DFT results

Pb$_4$HgTe$_5$ in I4/mmm | DFT (PBEsol) | volume 32.2 Å³/atom
CsCl-type lead(II) selenide, at a pressure of 2 GPa | SCAN | volume 25.4 Å³/atom; vs measured: PbSe (Fm-3m) at ambient pressure: volume = 28.45 Å³/atom (120 K, diffraction)
Sc2O3 in R-3c | DFT (PBEsol) | volume 11.6 Å³/atom; vs measured: Sc2O3 (Ia-3): volume = 11.96 Å³/atom (diffraction)
Ti$_6$NiAl in Pm$\bar{3}$, (001)-plane biaxial strain: +0.5% | PET-OMAD-S (machine-learned potential) | volume 15.3 Å³/atom
Li2ZnSiTe4 in I-4 | PET-OMat-S+D3(BJ) (machine-learned potential) | volume 28.1 Å³/atom
Mn2Fe3Pt2Ni3 in P4/mmm | DFT (PBEsol) (remark: doubtful) | volume 12.2 Å³/atom
K$_4$F$_3$Br in Pmmm | SevenNet-l3i5 (machine-learned potential) | volume 24.9 Å³/atom
MgPdPtGe2 in I-4m2 | DFT (PBEsol) | volume 17.8 Å³/atom